DFT results

| compound | space group | functional | volume per atom [Å3/atom] | measured |
|---|---|---|---|---|
| Pt₃Ta | No. 11 | r2SCAN+rVV10 | 15 | volume = 15.35 Å³/atom (diffraction) |